Calculated properties

We ran TASK on CdTlKSiS4 (I222) and found that its me* is 0.75 m_0. We ran r2SCAN+D3(BJ) on SnHf4S10 (C2/m) and found that its mean atomic volume is 22.4 A^3/atom. We ran HISS+SOC on Li2Au2La (I4/mmm) (+1.6% biaxial strain in the (001) plane, other dimensions held) and found that its N(E) within ~0.2 eV of EF is 0.406 states/eV per atom. When InPd4Co (Cmmm) is calculated with DFT-r2SCAN, the mass per unit volume is 10.93 g/cm3, the mean NN distance is 2.705 Å, the length of lattice vector a is 4.057 Å, the b-axis lattice constant is 11.19 Å, the c lattice constant is 4.012 Å and the average distance from the Co site to its 12 nearest neighbors is 2.760 Å. When Al6RuCu5 (Cmmm) is calculated with DFT (LDA), the N(E) within ~0.4 eV of EF is 0.247 states/eV per atom. We ran DFT-r2SCAN on Ag2BaGe2 (I4/mmm) (+2.4% uniaxial strain along [100], other dimensions held) and found that its mean NN distance is 2.801 Å, its minimum first-shell coordination distance d_min of Ge is 2.518 Å and its longest Ge–X distance (X = first-shell neighbor) is 2.765 Å. When Cd2AsN3 (Cmc2_1) (on the lattice of Mg2AsN3) is calculated with vdW-DF-C09, the computed minimum vertical band gap is 1.602 eV. We ran SevenNet-l3i5 (machine-learned potential) on Ni7Ti (P-6m2) (on the lattice of VNi7) and found that its shear modulus (VRH average) is 71.86 GPa, its polycrystalline Young's modulus (Hill) is 194.9 GPa, its C11 is 322.7 GPa, its C12 is 194.4 GPa, its C13 is 153.9 GPa and its C33 is 378.4 GPa. When C4H5N3O5 (P-1) (-3.6% biaxial strain in the (001) plane) is calculated with DSH, the computed minimum vertical band gap is 5.380 eV. We ran PBEsol+SOC on CdNb2Ti (P4_2/mmc) and found that its N(E) within ~0.2 eV of EF is 1.385 states/eV per atom. When CrB-type YCo (Cmcm) is calculated with MACE-MPA-0 (machine-learned potential), the formation enthalpy is -0.20 eV per atom. We ran MVS on AlHfZr4N6 (C2/m) (-0.5% biaxial strain in the (001) plane) and found that its computed electronic band gap is 0.00 eV. When Al2Mn3PdZr2 (P3m1) (-1.6% biaxial strain in the (10-10) plane) is calculated with DFT-r2SCAN, the N(E) within ~0.2 eV of EF is 0.470 states/eV per atom, the electron spin polarization in an energy window around EF is -26.86 % and the max. atomic spin moment ms is 3.851 μ_B. We ran DFT-PBEsol on BaSF (C2/m) and found that its mean atomic volume is 21.9 A^3/atom. Measurements on BaSF (C2/m) find a volume of 22.68 Å³/atom (293 K, diffraction). When Mn2Ag5Ga (P2/m) is calculated with DFT-HSE06, the formation enthalpy is -0.03 eV per atom. When CoRu3NbTi3 (P4mm) is calculated with DFT-r2SCAN, the bulk elastic modulus is 217 GPa. When MgAl2GeN4 (I-42m) is calculated with DFT (LDA), the formation enthalpy is -1.28 eV per atom. We ran GFN1-xTB (tight binding) on ordered Ga0.875Al0.125N (Cm) (at 8 GPa) and found that its mean atomic volume is 12.0 A^3/atom. We ran DFT-HSE06 on SnAu2SrSe4 (I222) and found that its computed electronic band gap is 1.59 eV. We ran SCAN0 on LaAg3Sb2 (P-3m1) (+2.25% shear strain between [1-100] and [11-20]) and found that its computed minimum vertical band gap is 1.616 eV. When cubic MoC (Fm-3m) is calculated with DFT-r2SCAN, the N(E) within ~0.2 eV of EF is 0.637 states/eV per atom, the mean carrier speed at the Fermi energy is 5.936 10⁵ m/s and the energy relative to the WC-type phase is 315.2 meV/atom. We ran DFT-r2SCAN on GaIn3NAs3 (R3m) and found that its formation enthalpy is -0.04 eV per atom. We ran DFT-r2SCAN on MnKRbF6 (F-43m) (spins up-up-down-down) and found that its computed electronic band gap is 3.64 eV. When PtTiGe (P4/nmm) (+1.5% biaxial strain in the (001) plane) is calculated with DFT-r2SCAN, the mean atomic volume is 18.8 A^3/atom.